DFT results

PET-OMat-S (machine-learned potential) gives YGe2 (I41/amd) a VRH shear modulus G of 16.33 GPa, a Hill Young's modulus EH of 45.26 GPa, an elastic stiffness c11 of 105.8 GPa, an elastic stiffness c12 of 58.95 GPa, an elastic stiffness c13 of 38.34 GPa and an elastic stiffness c33 of 111.4 GPa.
HISS predicts that Nb2Mo5 (C2/m) (+1.5% biaxial strain in the (001) plane) has a D(E) averaged from about 0.2 eV below to about 0.2 eV above EF of 0.398 states/eV per atom, a ΔE vs. the undeformed cell of 10.88 meV atom⁻¹ and an average of the two in-plane principal stresses (tension taken as positive) of 6.847 GPa.
r2SCAN50 predicts that MgZnBi4Se8 (R3m) has a calculated bandgap energy of 3.00 eV.
PET-MAD-S 1.6+D3(BJ) (machine-learned potential) gives Mg2SnS4 (I-42m, tetragonal) a VRH shear modulus G of 14.36 GPa, a Hill Young's modulus EH of 37.56 GPa, an elastic stiffness c11 of 42.97 GPa, an elastic stiffness c12 of 21.39 GPa, an elastic stiffness c13 of 30.91 GPa and an elastic stiffness c33 of 43.92 GPa.
PET-OMAD-S (machine-learned potential) gives AgCuHgSiSe4 (I-4, tetragonal) (remark: without LO-TO splitting) a maximum zone-center phonon frequency (no LO-TO splitting) of 395 cm-1.
r2SCAN+D3(BJ) gives TaW3S5Te3 (P3m1, trigonal) (-1.5% isotropic strain within the (0001) plane) a D(E) averaged from about 0.4 eV below to about 0.4 eV above EF of 0.215 states/eV per atom, a ΔE vs. the undeformed cell of 7.242 meV atom⁻¹ and an average of the two in-plane principal stresses (tension taken as positive) of -3.769 GPa.
r2SCAN+rVV10 predicts that C7H5BrO2 (P21, monoclinic) has a calculated lowest direct band-gap energy E_dir of 2.433 eV.
PBEsol predicts that InBN2 (P3m1, trigonal) has a directional harmonic mean hole mass ⟨1/mh*⟩⁻¹ of 0.375 m₀.
HSE06 predicts that Ag2InBS4 (I-4, tetragonal) has a calculated lowest direct band-gap energy E_dir of 2.450 eV.
LDA predicts that Zr2Ti2Au (Cmmm, orthorhombic) (remark: doubtful: it includes the strain energy of another functional's geometry) has a formation energy per atom of -0.16 eV per atom.
r2SCAN+D3(BJ) gives In2Ga2Sb3As (Pm, monoclinic) a formation energy per atom of -0.23 eV per atom.
PBEsol gives lead metavanadate (PbV2O6) (P-31m, trigonal) (lattice parameters set to CaV2O6 values) a D(E) averaged from about 0.2 eV below to about 0.2 eV above EF of 0.195 states/eV per atom.
SevenNet-l3i5+D3(BJ) (machine-learned potential) gives carbon dioxide (CO2) (Pbcn, orthorhombic) a V/N of 14.4 Å³/atom. Experimentally, CO2 (Pa-3) has a volume of 14.82 Å³/atom (150 K, diffraction).
BEEF-vdW predicts that La2Cu2CSi2 (C2/m, monoclinic) has a D(E) averaged from about 0.2 eV below to about 0.2 eV above EF of 0.564 states/eV per atom.
r2SCAN predicts that Fe3Pt2Pd (Imma) (spins ferromagnetic) has a length of lattice vector a of 3.866 Å, a b of 7.428 Å, a c of 11.57 Å, a theoretical density of 13.28 g cm⁻³ and an average nearest-neighbor distance of 2.665 Å.
RPA@r2SCAN gives Pd6Te (R-3m) a formation energy per atom of -0.16 eV per atom.